First-principles data

compound; symmetry; measured; method; volume [Å³/atom]
MgSnCoF6; P312; -; DFT-HSE06; 14.1
WMoVSe₆; #8; -; r2SCAN+D3(BJ); 20.4
TiNb₄C₄; #87; -; DFT-r2SCAN; 12.3
V₂Co₂SiGe; #115; -; DFT-PBEsol; 13.1
Sc₄ZrAg₅; #123; -; DFT-PBEsol; 19.4
scheelite-type strontium molybdate(VI); #88; volume 14.59 Å³/atom (diffraction); DFT-r2SCAN; 14.7
CuGa₂S₃I; #1; -; DFT-r2SCAN; 22.5
Zn₆S₂Te₃Se; #1; -; DFT-HSE06; 24.7
AgAu₃Ga₄O₈; #166; -; DFT-HSE06; 12.1
BaSrNi2Zn2Ge4; C222; -; DFT-PBEsol; 18.8
Pt (platinum); #225; volume 15.09 Å³/atom (diffraction); MEAM (force field); 15.0
In3AlN2P2; Cm; -; MACE-MPA-0 (machine-learned potential); 18.7
Ca₂PtO₄; #55; -; DFT-PBEsol; 12.4
Sc₂IrNi₃; #166; -; DFT-HSE06; 14.2
SrIrIn₂Ga₂; #51; -; DFT-r2SCAN; 21.7
Cs2Cd2SnTe4; C2/m; -; DFT-r2SCAN; 38.9
CdIrSn₂; #63; -; DFT-PBEsol; 20.5
Fe₆ZnGe; #123; -; SevenNet-l3i5 (machine-learned potential); 12.2
SrMg₂Sn₂; #129; -; DFT-PBEsol; 27.3
Al5P2Sb3; R3m; -; DFT-HSE06; 25.6
Nb2AlMo; Fm-3m; -; DFT-r2SCAN; 16.8
PtGeS4; P2/m; -; rev-vdW-DF2; 19.2
TeP₂O₆F₂; #147; -; r2SCAN+rVV10; 13.9
InBi; P4/nmm; volume 29.88 Å³/atom (diffraction); DFT-PBEsol; 29.2